Calculated properties

| Formula | Space group | Case | lab value | Functional | Remark | Result |
|---|---|---|---|---|---|---|
| In3B2P3As2 | Imm2 | - | - | DFT-HSE06 | doubtful: it includes the strain energy of another functional's geometry | formation energy from the elements 0.04 eV/atom |
| FeCoB | Ima2 | - | - | DFT-PBEsol | - | mixing energy relative to Fe2B and Co2B in the I4/mcm structure -10.57 meV atom⁻¹; ν_H 0.288; longitudinal wave velocity of the polycrystalline aggregate 7.527 km/s; transverse wave speed c_T in a polycrystalline solid 4.108 km/s; Debye temperature Θ_D from the average sound velocity 667.1 K |
| Ga2BSb3 | P3m1 | - | - | PET-OMAD-S (machine-learned potential) | - | VRH shear modulus G 31.35 GPa; isotropic Young's modulus in the Voigt–Reuss–Hill (VRH) scheme 80.10 GPa; elastic stiffness c11 102.4 GPa; elastic stiffness c12 35.72 GPa; elastic stiffness c13 35.01 GPa; elastic stiffness c33 126.3 GPa |
| Sc2HfN | Immm | - | - | r2SCAN+SOC | - | atomic volume 18.1 Å³ per atom |
| HfTiNi3W | R3m | - | - | MS1 | - | atomic volume 13.9 Å³ per atom |
| HgInCl | F-43m | - | - | DFT-HSE06 | - | atomic volume 33.9 Å³ per atom |
| Sc4O4I3Br | Cm | - | - | BEEF-vdW | - | atomic volume 23.4 Å³ per atom |
| Ru2CoAl4 | R-3m | +2% axial strain along [11-20] at fixed cross-section | - | BLYP | - | theoretical E_gap 0.00 eV |
| wurtz-stannite MgCu2SiSe4 | - | +2.4% axial strain along [010] at fixed cross-section | - | MACE-MPA-0 (machine-learned potential) | - | strain energy 3.275 meV atom⁻¹; applied uniaxial stress (σ > 0 for tension) 1.902 GPa |
| AuNCO | R-3 | at 4 GPa | - | DFT-r2SCAN | without LO-TO splitting | highest Γ-point phonon frequency 2173 1/cm |
| S | Cmme | at 0.5 GPa | S (Fddd) at ambient pressure: highest zone-centre phonon 477 cm⁻¹ (the highest of the modes with A_g symmetry, below 20 K, by vibrational spectroscopy) | r2SCAN+D3(BJ) | without LO-TO splitting | highest Γ-point phonon frequency 751 1/cm |
| LiHfPdAl | F-43m | - | - | WC | - | hole effective mass (harmonic mean over directions) 0.677 mₑ |
| LaSrMg4 | F-43m | - | - | DFT-r2SCAN | - | near-Fermi-level density of states (DOS, window half-width ≈ 0.2 eV) 0.680 states/eV per atom; direction-averaged ω_p 2.992 eV; (ρλ)_avg over directions 23.37 10⁻¹⁶ Ω m² |
| YTiBr6 | R3 | - | - | PBEsol+SOC | doubtful: it includes the strain energy of another functional's geometry | mixing energy relative to YBr3 and TiBr3 in the R-3 structure 28.75 meV atom⁻¹ |
| ordered In0.2Al0.8Sb0.2As0.8 | Imm2 | +1.5% biaxial (001) strain at constant perpendicular cell length | - | DFT-r2SCAN | doubtful | relative permittivity ε_r (electronic contribution, averaged over directions) 9.559; orientationally averaged refractive index in the long-wavelength limit 3.092 |
| Ta2NbSi2 | P4/mbm | - | - | LDA (VWN) | - | near-Fermi-level density of states (DOS, window half-width ≈ 0.4 eV) 0.565 states/eV per atom |
| Rh3AuAl4 | P4/mmm | - | - | r2SCAN+SOC | - | formation energy from the elements -0.94 eV/atom |
| TiOsIrIn | F-43m | - | - | mBEEF | - | formation energy from the elements -0.39 eV/atom |
| Y3Zn2Ga | P4/mmm | - | - | PET-OMat-S (machine-learned potential) | without LO-TO splitting | highest Γ-point phonon frequency 152 1/cm |
| Fr2KLuI6 | Fm-3m | - | - | DFT-r2SCAN | - | atomic volume 50.0 Å³ per atom |
| Cs2WOCl5 | I4mm | - | - | MACE-MPA-0 (machine-learned potential) | without LO-TO splitting | highest Γ-point phonon frequency 858 1/cm |
| Y2ZrC3 | C2/m | - | - | DFT (LDA) | - | near-Fermi-level density of states (DOS, window half-width ≈ 0.4 eV) 0.636 states/eV per atom |
| In5P4As | I-4m2 | - | - | DFT-r2SCAN | - | theoretical E_gap 0.81 eV |
| Al3B2As5 | R3m | - | - | DFT-PBEsol | - | atomic volume 19.0 Å³ per atom |
| ScBiSe2Cl2 | Cm | - | - | r2SCAN+D3(BJ) | - | formation energy from the elements -1.50 eV/atom |
| LiH2I | P21/m | - | - | r2SCAN+D3(BJ) | doubtful | average distance from each atom to its closest neighbor 1.710 Å; c 9.023 Å; average nearest-neighbor distance at the 2-coordinate Li site 2.500 Å |
| B4N2PAs | P3m1 | +0.75% shear strain between [11-20] and [0001] | - | DFT (LDA) | - | near-Fermi-level density of states (DOS, window half-width ≈ 0.2 eV) 0.063 states/eV per atom |
| TiMo2Mn | F-43m | - | - | MACE-MPA-0 (machine-learned potential) | - | longitudinal wave velocity of the polycrystalline aggregate 6.226 km/s; transverse wave speed c_T in a polycrystalline solid 3.169 km/s; Debye temperature Θ_D from the average sound velocity 431.7 K |
| Zr2S2SeTe | P3m1 | - | - | r2SCAN+D3(BJ) | - | atomic volume 25.3 Å³ per atom |
| ordered Ga0.4Al0.6P0.4As0.6 | R3m | - | - | DFT-r2SCAN | without LO-TO splitting | highest Γ-point phonon frequency 444 1/cm |
| AgH3N3C3O3Cl | R3m | - | - | HISS | - | theoretical E_gap 6.35 eV |
| Cs2FCl | R-3m | - | - | DFT-HSE06 | - | theoretical E_gap 6.35 eV |